Simulation summary

Calculations on chlorine on the sulfur site in HfSSe (space group P21/m, #11) (substituted fraction x = 1/8) with PBE+D3(BJ) yield a calculated widest DOS gap near the Fermi level E_F of 0.640 eV and a calculated energy gap between occupied and unoccupied states of 0.000 eV.
With HSE06@PBE, we obtain for Ge2N4Sn (space group Pm, #6) a calculated widest DOS gap near the Fermi level E_F of 2.117 eV and a calculated energy gap between occupied and unoccupied states of 2.117 eV.
With r2SCAN, we obtain for GeSi5N8 (space group I-4) a calculated widest DOS gap near the Fermi level E_F of 4.324 eV and a calculated energy gap between occupied and unoccupied states of 4.324 eV.
With HSE06@PBE, we obtain for a neutral missing oxygen atom (site 4 of 9) in wollastonite (CaO3Si) (space group P-1, #2) (simulation box of 30 atoms) a calculated widest DOS gap near the Fermi level E_F of 4.373 eV and a calculated energy gap between occupied and unoccupied states of 4.373 eV.
With HSE06@PBE, we obtain for a neutral oxygen self-interstitial in CaO3Zr (space group P3m1, #156) (biaxial ε_∥ = +2%, (0001) plane in the ordered lattice's basis, cell size 30 atoms) a calculated widest DOS gap near the Fermi level E_F of 5.189 eV and a calculated energy gap between occupied and unoccupied states of 5.189 eV.
With PBEsol, we obtain for sulfur on the phosphorus site (site 4 of 5) in ordered Ga0.6Al0.4P (space group Cm, #8) (substituted fraction x = 1/15) a calculated widest DOS gap near the Fermi level E_F of 1.428 eV and a calculated energy gap between occupied and unoccupied states of 0.000 eV.
Calculations on body-centered tetragonal C with SCC-DFTB (tight binding) yield a calculated widest DOS gap near the Fermi level E_F of 6.670 eV and a calculated energy gap between occupied and unoccupied states of 6.670 eV. Measurements on C (phase not stated) find a band gap of 5.5 eV (293 K, insulating carbon).
With PBE0@PBE, we obtain for a neutral aluminum-on-gallium antisite (site 1 of 3) in ordered Ga1.5Al0.5O3 (space group Cm, #8) (simulation box of 30 atoms) a calculated widest DOS gap near the Fermi level E_F of 5.001 eV and a calculated energy gap between occupied and unoccupied states of 5.001 eV. Experiment gives Ga1.5Al0.5O3 (alloy, monoclinic beta, C2/m) a band gap of 5.15 eV (film, XPS energy loss onset).
Calculations on ordered Ga0.6Al0.4As (space group Cm, #8) with PBE yield a calculated widest DOS gap near the Fermi level E_F of 0.581 eV and a calculated energy gap between occupied and unoccupied states of 0.581 eV. Measurements on Ga0.6Al0.4As (alloy, F-43m) find a band gap of 1.92 eV (film, 296 K, band-edge photoluminescence peak energy, composition by AES).
Calculations on a neutral oxygen self-interstitial in Al2O5Si (space group Pnnm, #58) (simulation box of 32 atoms) with HSE06@PBE yield a calculated widest DOS gap near the Fermi level E_F of 5.396 eV and a calculated energy gap between occupied and unoccupied states of 5.396 eV. As measured, undoped Al2O5Si (andalusite, Pnnm) has a band gap of 9.2 eV (300 K, normal-incidence specular reflectance).
Calculations on Al7PAs6 (space group R3m) with PBE0 yield a calculated widest DOS gap near the Fermi level E_F of 2.642 eV and a calculated energy gap between occupied and unoccupied states of 2.642 eV.
Calculations on BaO6PbZr2 (space group Amm2, #38) with HSE06@PBE yield a calculated widest DOS gap near the Fermi level E_F of 5.114 eV and a calculated energy gap between occupied and unoccupied states of 5.114 eV.
With r2SCAN, we obtain for tungsten on the molybdenum site in MoNa2O4 (space group I41/amd, #141) (substituted fraction x = 1/4) a calculated widest DOS gap near the Fermi level E_F of 4.837 eV and a calculated energy gap between occupied and unoccupied states of 4.837 eV. When undoped MoNa2O4 (Fd-3m) is measured, the optical gap is 4.57 eV (absorption edge from [F(R)hv]^2 plot, UV-Vis diffuse reflectance).
With PBEsol, we obtain for aluminum on the tin site (next to 4 S and 2 Se) in ordered SnS1.5Se0.5 (space group Imm2, #44) (substituted fraction x = 1/8) a calculated widest DOS gap near the Fermi level E_F of 0.278 eV and a calculated energy gap between occupied and unoccupied states of 0.000 eV.
With LDA, we obtain for Mg substituting for Al in GaAlPSb (space group R3m) (1 in 7) a calculated widest DOS gap near the Fermi level E_F of 0.311 eV and a calculated energy gap between occupied and unoccupied states of 0.000 eV.
With PBE0@PBE, we obtain for SnGeSi2O8 (space group C2) a calculated widest DOS gap near the Fermi level E_F of 6.074 eV and a calculated energy gap between occupied and unoccupied states of 6.074 eV.